First-principles data

Sr2MnGe2OS6 (P-421m), spins alternating (100) planes by r2SCAN+rVV10 → largest atomic spin magnetic moment 4.306 μB, total energy relative to the ferromagnetically initialized calculation -13.70 meV per Mn atom
NbMoF$_6$ (Fm$\bar{3}$m) by HSE06 → largest atomic spin magnetic moment 2.473 μB
SrVAlS$_4$ (P4/nbm) by r2SCAN+D3(BJ)-ATM → largest atomic spin magnetic moment 1.769 μB
RbVBr$_3$ (P6$_3$/mmc) by LDA → largest atomic spin magnetic moment 3.104 μB [measured: ordered moment = 1.5 μB (hexagonal, for V, extrapolated to 0 K)]
MnBeSe$_2$ (P$\bar{4}$m2), parallel spins by PBEsol+U → largest atomic spin magnetic moment 4.562 μB
C4H10Br2CuN10 (P-1) by BEEF-vdW → largest atomic spin magnetic moment 0.485 μB
CrRuIrGa (R3m), -1% axial strain in the [1$\bar{1}$00] direction by HSE06 (remark: doubtful: the result may have an error that comes from the set-up or the analysis) → largest atomic spin magnetic moment 2.642 μB
A-type Gd$_2$O$_3$, ε$_{biax}$ = +1.5% in the (10$\bar{1}$0) plane by PBEsol → largest atomic spin magnetic moment 6.779 μB, elastic strain energy 2.234 meV/atom, half-trace of the in-plane stress tensor (compression negative) 1.990 GPa
BiMnO3 (C2/c), spins alternating (100) planes by AM05 → largest atomic spin magnetic moment 4.306 μB [measured: BiMnO3 (monoclinic perovskite, C2): ordered moment = 3.2 μB (for Mn, 20 K, neutron powder diffraction)]
β-CrPO$_4$, FM spin arrangement by PBEsol → largest atomic spin magnetic moment 2.795 μB [measured: CrPO4 (β, CrVO4 type, Cmcm): ordered moment = 2.5 μB (for Cr, neutron diffraction)]
MgCdCoAs$_2$O$_8$ (P1) by PBEsol+SOC → largest atomic spin magnetic moment 2.567 μB, max. abs. orbital moment on a single atom 0.151 μB
wolframite-type NiWO$_4$, ε$_{biax}$ = +2% in the (010) plane by vdW-DF2 → largest atomic spin magnetic moment 1.579 μB, median of the optical transition energies 4.154 eV, elastic strain energy 6.411 meV/atom, half-trace of the in-plane stress tensor (compression negative) 4.514 GPa [measured: NiWO4 (P2/c): ordered moment = 2.25 μB (for Ni, by neutron diffraction, on a single crystal)]
Mg$_2$VO$_3$ (C2/m) by HSE06 → largest atomic spin magnetic moment 2.546 μB
MnGa$_2$BiO$_8$ (Cmmm), lattice fixed to that of MnGa$_2$SbO$_8$ by HSE06 → largest atomic spin magnetic moment 2.582 μB
LiFeC$_2$O$_6$ (R$\bar{3}$) by HSEsol (remark: not the ground state) → largest atomic spin magnetic moment 4.221 μB
AgRu (P4/mmm) by PBEsol (remark: doubtful) → largest atomic spin magnetic moment 0.178 μB
Ca3EuBi16 (Imm2) by PBE+U → largest atomic spin magnetic moment 6.750 μB
C8H20AsLiO4 (C2/c) by r2SCAN+rVV10 → largest atomic spin magnetic moment 0.753 μB
Gd3SbO3 (C2/m), at 5 GPa by HISS (remark: not the ground state) → largest atomic spin magnetic moment 6.923 μB
MnZn$_2$WO$_6$ (P1), two-up, one-down spin sequence by PBEsol → largest atomic spin magnetic moment 4.240 μB, ΔE vs. the calculation with initially parallel spins -23.96 meV per Mn atom
Cr2CdC (Cm), spins up-up-down by HISS (remark: doubtful) → largest atomic spin magnetic moment 3.463 μB, energy relative to the ferromagnetically initialized state -57.34 meV per Cr atom
BaMnOsO$_6$ (P312), parallel spins by TM → largest atomic spin magnetic moment 2.508 μB
wolframite-type FeVO4 (P2/c) by PBEsol → largest atomic spin magnetic moment 3.723 μB [measured: FeVO4 (P-1): ordered moment = 4.51 μB (for Fe, the largest of three sites, along the ellipse's major axis, at 2 K, by neutron diffraction)]
CoFCl (P2$_1$/m), parallel spins by TASK → largest atomic spin magnetic moment 2.680 μB